Simulation summary

[DD-r²SCANH] K₂ZnTe₂ (No. 15), neutral Te-on-Zn antisite defect, 30-site supercell: computed largest gap near EF = 2.291 eV, computed energy gap between occupied and unoccupied states = 2.291 eV; vs experiment: undoped K2ZnTe2 (Ibam): band gap = 3.0 eV (powder, optical)
[DD-RSH-CAM] CaV₂O₅ (No. 59), vanadium-site W, on 1 of 8 sublattice sites (remark: doubtful: the run may have ended in a false, metastable or unconverged electronic or spin state): computed largest gap near EF = 1.688 eV, computed energy gap between occupied and unoccupied states = 0.000 eV, cell spin magnetic moment = 0.000 Bohr magnetons, highest spin moment of any atom = 1.110 Bohr magnetons